Simulation summary

Cd3Zn2Te5 in R3m
functional: mBJ
theoretical electronic band gap: 1.80 eV
experiment: Zn0.40Cd0.60Te (alloy, F-43m): band gap = 1.84 eV (film, 4.5 K, exciton photoluminescence plus binding energy)

HfMoGe in Pnma, #62, -1% biaxial strain in the (010) plane
functional: HISS
volume per atom: 16.7 Å³ per atom